Rb2ReCl6 (Fm-3m): calculated and measured properties

Lattice constant a
- calculated, r2SCAN: 10.02 Å
- expt.: 9.97 Å (K2PtCl6 type)
- expt.: 9.974 Å (290 K, powder X-ray diffraction)
- expt.: 9.868 Å (5 K, powder X-ray diffraction)